Formula  Space group  Functional  Result  experiment
triclinic LiSb<sub>5</sub>S<sub>8</sub>  P-1, no. 2  a learned potential, harmonic, on a structure that the potential relaxed and DFT didn't  ω<sub>max</sub>(Γ) (MLIP, no LO-TO splitting) 416 cm⁻¹  -
orthorhombic CuAc<sub>2</sub>RbSeS<sub>3</sub>  Cmcm, no. 63  DFT-r2SCAN  ΔE<sub>f</sub> -1.9 eV atom⁻¹  -
rhombohedral ordered Ca<sub>3</sub>GeSe<sub>1.5</sub>S<sub>2.5</sub>  R3m, no. 160  a calculation of effective masses (r2SCAN on HSE06's structure, without spin-orbit coupling)  avg. m<sub>h</sub>* 0.23 m0; electron density-of-states effective mass 0.24 m0; lightest principal electron mass 0.18 m0; electron effective mass in the heaviest direction 0.31 m0; vertical energy gap from the conduction band edge to the next band up 0.47 eV; hole density-of-states effective mass 0.22 m0  -
hexagonal AgCs<sub>3</sub>O  P6<sub>3</sub>/mmc, no. 194  r2SCAN, of the electrons alone  refraction index 2.181; optical birefringence 0.085  -
tetragonal Sn<sub>2</sub>La<sub>7</sub>Sb<sub>5</sub>  I4/mmm, no. 139  PBEsol, quasi-harmonic to first order  average linear thermal expansion coefficient at 300 K (PBEsol) 9.2 ×10⁻⁶ K⁻¹; average linear thermal expansion coefficient from 300 to 1000 K calculated with PBEsol 9.5 ×10⁻⁶ K⁻¹; mode-averaged Grüneisen parameter at 300 K calculated with the PBEsol functional 1.23; thermal pressure coefficient αK_T at 300 K (PBEsol) 1.50 MPa/K  -
monoclinic Cu<sub>3</sub>KS<sub>2</sub>  C2/m, no. 12  DFT-r2SCAN  volume 18 Å^3/atom  volume 18.23 Å³/atom (diffraction)
orthorhombic ZrTe<sub>5</sub>  Cmcm, no. 63  r2SCAN+rVV10  mean absorption cross section per unit volume of a small sphere in water at wavelengths from 400 to 700 nm 16.5 μm² per μm³  -
monoclinic BeLiKO<sub>2</sub>  C2/c, no. 15  DFT-r2SCAN  D<sub>calc</sub> 2.85 g/cm3; formation energy with respect to competing phases 25 meV atom⁻¹; crystal binding energy relative to isolated atoms 4.57 eV atom⁻¹  -
monoclinic VLi<sub>2</sub>O<sub>3</sub>  C2/m, no. 12  r2SCAN+U  largest atomic magnetic moment 0.78 μB; μ_0M_s 0.00 T; energy of the lowest non-ferromagnetic order relative to the ferromagnetic state -9 meV per magnetic atom  -
orthorhombic ScCuCl<sub>4</sub>  Cmcm, no. 63  DFT-HSE06  calculated band gap 2.7 eV  -
trigonal Ce<sub>2</sub>ON<sub>2</sub>  P-3m1, no. 164  DFT-r2SCAN  relative coherence contribution to the lattice thermal conductivity at 300 K (BTE, r2SCAN) 8 %; lattice thermal conductivity anisotropy κ<sub>max</sub>/κ<sub>min</sub> at 300 K (r2SCAN) 1.0; r2SCAN phonon thermal conductivity κ<sub>ph</sub> in the direction of poorest heat conduction at 300 K 4.52 W/m-K; mode-averaged phonon linewidth normalized by frequency at 300 K with the r2SCAN meta-GGA 3.8 %; κ<sub>L</sub> along the highest-κ direction at 300 K (r2SCAN, BTE) 4.69 W/m-K; phonon mean free path at which the normalized cumulative κ<sub>L</sub> reaches 0.5 (BTE with r2SCAN, T = 300 K) 10.0 nm  -
pyrite-type RhSe<sub>2</sub>  Pa-3, no. 205  DFT-r2SCAN  volume 18 Å^3/atom  volume 17.84 Å³/atom (diffraction)